## delafossite CuTaN2 in R-3m, no. 166
DFT-PBE results
volume: 12.6 Å³ per atom
observed: volume 12.38 Å³/atom (293 K, diffraction)